formula, space group, case, theory, remark, result, experimental value
intermetallic BaPd2Al3, #191, with the lattice vectors of BaCu2Al3, DFT (r2SCAN), -, ρ(300 K) 33.6 μΩ·cm, -
Sr3OS2, P-3m1, -, DFT (r2SCAN), without LO-TO splitting, maximum zone-center phonon frequency (no LO-TO splitting) 337 1/cm, -
beryllium cadmium zinc sulfide Be2CdZn2S5, #160, +1% (11-20) biaxial strain, M06-SX, -, calculated bandgap energy 3.27 eV, -
In3BAl2Sb6, #25, -, hybrid DFT (HSE06), -, atomic volume 29.8 Å³ per atom, -
intermetallic YRu2Ga3, #191, -, DFT (LDA), -, DOS near E_F (about ±0.2 eV) 1.001 states/eV per atom, -
CdI2-type HfS2, -, at 4 gigapascals, GW (G0W0@PBE), -, calculated bandgap energy 1.53 eV, HfS2 (P-3m1) at ambient pressure: band gap 1.96 eV (indirect)
scandium yttrium aluminum nitride Sc2YAl2N5, #160, +3% (0001) biaxial strain, DFT (LDA), -, atomic volume 10.9 Å³ per atom, -
LuBa2SbO6, #166, with the lattice vectors of Ba2LuBiO6, DFT (PBEsol), -, wavenumber of the lowest-lying optical phonon at the Brillouin zone centre (negative if imaginary) 23.84 1/cm; mean high-frequency relative permittivity 4.451; directionally averaged long-wavelength refractive index 2.110; refractive index difference n_e − n_o -0.003, -
intermetallic V5Al, #65, with the lattice vectors of Nb5Al, hybrid DFT (HSE06), -, calculated bandgap energy 0.00 eV, -
MoW2GeC4, #156, +0.5% (11-20) biaxial strain, DFT (LDA), -, calculated bandgap energy 0.00 eV, -
intermetallic Ni2AuCd, #123, -, DFT (r2SCAN), -, calculated bandgap energy 0.00 eV, -
Ca5OSe4, #119, with the lattice vectors of Cd5OSe4, hybrid DFT (HSE06), -, wavenumber of the lowest-lying optical phonon at the Brillouin zone centre (negative if imaginary) -38.38 1/cm, -
intermetallic Mg2ScPd2, #12, -, BEEF-vdW, -, calculated bandgap energy 0.00 eV, -
zirconium sulfide ZrS, #129, +2% (001) biaxial strain, DFT (r2SCAN), -, atomic volume 18.5 Å³ per atom, unstrained ZrS (P4/nmm): volume 19.88 Å³/atom (diffraction)
intermetallic PdNi8, #139, -, optB88-vdW, -, magnetic moment 0.59 μB per atom, -
LiPd2Cu9, P-3m1, -, r²SCAN+rVV10, -, enthalpy of formation -0.07 eV per atom, -